[LDA] SnGe in #216: energy relative to the P2/c structure = -79.17 meV/atom
[PBE] fluorite-type In2Au: volume = 25 Å³ per atom [experimental value: volume = 22.91 Å³/atom (diffraction)]
[WC] WLi8O6 in #148 (remark: doubtful): density of states within about 0.4 eV of the Fermi level = 0.445 states/eV per atom
[PBEsol] Ga2YSc3N6 in #8, in the unit cell of Sc3YAl2N6: mean distance to the nearest neighbour = 2.007 Å, mean distance from the Ga site to its 4 nearest neighbours = 1.993 Å
[PET-OMat-S (machine-learned potential)] AgO in #131, (001) in-plane biaxial strain of -0.75% (remark: without LO-TO splitting): highest zone-center phonon frequency = 437 cm⁻¹
[HSE06@PBE] Cd3MgSe4 in #38, ε_[100] = -1.5%, uniaxial: calculated band gap = 1.6 eV
[PBE+D3(BJ)] InS in #194: bulk modulus = 31 GPa
[LDA (VWN)] orthorhombic Ca2Si in Pnma, -3% uniaxial strain along [010]: mean electron effective mass = 0.15 electron masses